First-principles data

BMnTa (Pmma); DFT (r2SCAN); mean Bader charge (Ta): 1.33 e; mean Bader charge (Mn): -0.11 e; mean Bader charge (B): -1.22 e
BiInS$_5$Sn$_2$ (Cmc2$_1$); r2SCAN+rVV10; mean Bader basin volume (Bi): 21.4 Å³; mean Bader basin volume (In): 17.6 Å³; mean Bader basin volume (Sn): 24.2 Å³; mean Bader basin volume (S): 27.3 Å³
Fe$_2$Ni$_5$V (Fmm2); DFT (r2SCAN); electrons per atom (filled shells, V 3d): 3.9; band centre from the Fermi level (filled shells, V 3d): -2.51 eV; electrons per atom (filled shells, Fe 3d): 6.6; band centre from the Fermi level (filled shells, Fe 3d): -3.20 eV; electrons per atom (filled shells, Ni 3d): 8.8; band centre from the Fermi level (filled shells, Ni 3d): -2.41 eV
Cl$_6$NaNpTl$_2$ (C2/m); r2SCAN+U; field gradient Vzz (Na): 0.136 ×10²¹ V/m²; field gradient's asymmetry (Na): 0.31; quadrupole coupling size (Na): 0.341 MHz; highest NQR line (Na): 0.173 MHz; field gradient Vzz (Tl): -3.89 ×10²¹ V/m²; field gradient's asymmetry (Tl): 0.39
Co$_2$CuFeN (P4/mmm); DFT (r2SCAN); log moment slope with log volume: 0.82; hydrostatic bulk modulus: 196 GPa
B$_2$HfMn$_2$ (I4/mmm); DFT (r2SCAN); permittivity at 633 nm (ε1): 11; permittivity at 633 nm (ε2): 28
Ge$_3$IrY$_4$ (Pmm2); DFT (r2SCAN); width of hyperbolic range: 0.00 eV; mean interband ε2 from 800 to 2500 nm: 33
CeNPZn (R$\bar{3}$m); r2SCAN + spin-orbit coupling; valence spin splitting: 0.00 meV; valence spin splitting coefficient α: 0.00 eV Å; conduction spin splitting: 0.00 meV; conduction spin splitting coefficient α: 0.00 eV Å
In$_4$La$_3$Sc (P4/mmm); DFT (r2SCAN); elastic constant (C11): 67.2 GPa; elastic constant (C12): 45.4 GPa; elastic constant (C13): 48.6 GPa; elastic constant (C33): 76.7 GPa; elastic constant (C44): 41.5 GPa; elastic constant (C66): 45.2 GPa
tetragonal HfNbO4 (I41md); DFT (r2SCAN); elastic constant (C11): 464 GPa; elastic constant (C12): 35.5 GPa; elastic constant (C13): 186 GPa; elastic constant (C33): 338 GPa; elastic constant (C44): 80.4 GPa; elastic constant (C66): 41.3 GPa
CrMnP$_2$Yb (I$\bar{4}$m2); DFT (r2SCAN); mean Bader charge (Yb): 1.50 e; mean Bader charge (Cr): 0.76 e; mean Bader charge (Mn): 0.63 e; mean Bader charge (P): -1.45 e
GeRh$_4$SnZn$_2$ (P4/mmm); DFT (r2SCAN); permittivity at 633 nm (ε1): 1.9; permittivity at 633 nm (ε2): 15
C$_{15}$H$_{14}$N$_2$O$_3$ (C2/c); r2SCAN+rVV10; mean Bader basin volume (C): 9.7 Å³; mean Bader basin volume (H): 6.7 Å³; mean Bader basin volume (O): 16.6 Å³; mean Bader basin volume (N): 11.1 Å³
Cu$_4$Rb$_2$S$_9$Y$_4$ (C2/m); DFT (r2SCAN); electron mass (along b): 0.32 m_e; electron mass (along a): 1.1 m_e
Li3Ce3HfS8 (R-3m); DFT (r2SCAN); electron effective mass: 0.75 electron masses
B$_4$EuO$_{12}$Sc$_3$ (C2/c); DFT (r2SCAN); volume: 10.9 Å³ per atom; vs expt.: volume = 10.93 Å³/atom (293 K, diffraction)
Ag$_6$BaSn$_4$ (P$\bar{6}$m2); DFT (r2SCAN); states at the Fermi level: 0.42 per eV per atom
BaZnCo2F8 (P-1); r2SCAN+U; elastic constant (C24): 11.6 GPa; elastic constant (C25): -0.5 GPa; elastic constant (C26): 16.7 GPa; elastic constant (C34): 12.5 GPa; elastic constant (C35): -4.8 GPa; elastic constant (C36): 6.4 GPa
CoRu$_4$Zr$_5$ (P4/mmm); DFT (r2SCAN); bulk modulus: 178 GPa
Mg$_2$NiPd$_9$ (P4/mmm); r2SCAN + spin-orbit coupling; orbital moments (spins along c, Ni): 0.083 μB; orbital moments (spins along a, Ni): 0.101 μB
Co$_4$Pt$_9$Ti$_{11}$ (P2/m); DFT (r2SCAN); nearest neighbours (Ti–Co): 2.39 Å; nearest neighbours (Ti–Pt): 2.65 Å; nearest neighbours (Co–Pt): 2.69 Å
Ag$_3$BiS$_6$Sb$_2$ (P$\bar{1}$); DFT (r2SCAN); electron density of states mass: 1.3 m_e; effective density of conduction states at 300 K: 3.7e+19 per cm³; distance to the next conduction band: 0.08 eV; hole mass: 0.67 m_e; hole density of states mass: 0.66 m_e; effective density of valence states at 300 K: 1.4e+19 per cm³
MgPt2Au (P4/mmm); DFT (r2SCAN); states at the Fermi level per eV per atom of its element (Pt 5d): 0.68; states at the Fermi level per eV per atom of its element (Au 5d): 0.28
K2CeCu2S4 (C2/m); DFT (r2SCAN); electron mass (along b): 7.1 m_e
AgNb$_{13}$O$_{33}$ (C2); DFT (r2SCAN); electron effective mass: 0.99 electron masses
Ag$_2$Cl$_8$INa (P2/m); r2SCAN+rVV10; electron mass within layers: 7.5 m_e; electron density of states mass: 11 m_e; effective density of conduction states at 300 K: 9e+20 per cm³; distance to the next conduction band of its spin: 0.03 eV; hole mass: 3.6 m_e; hole mass within layers: 3.4 m_e
CsVI3 (P63/mmc); r2SCAN + spin-orbit coupling; orbital moments (spins along c, V): 0.020 μB; orbital moments (spins along a, V): 0.022 μB
GdIn$_2$LaNi$_4$ (Pmm2); DFT (r2SCAN); site moments (Gd): 7.03 μB
AlInMgO$_4$ (P4$_1$22); DFT (r2SCAN); quadrupole coupling size (In): 59.6 MHz; highest NQR line (In): 9.42 MHz; field gradient Vzz (Al): -0.45 ×10²¹ V/m²; field gradient's asymmetry (Al): 0.48; quadrupole coupling size (Al): 1.58 MHz; highest NQR line (Al): 0.456 MHz
calcite-type BO$_3$V (R$\bar{3}$c); r2SCAN+U; hole mass (in the ab plane): 6.1 m_e; hole mass (along c): 6.3 m_e
MgPtSr (P$\bar{6}$2m); DFT (r2SCAN); interband ε2 (3 eV): 7.0; interband ε2 (5 eV): 3.5
Al$_6$GeW (Pm$\bar{3}$); DFT (r2SCAN); shear modulus: 100 GPa; Young's modulus: 237 GPa; Poisson ratio: 0.19; density: 5.57 g/cm³; hydrostatic bulk modulus: 125 GPa; universal anisotropy index: 0.04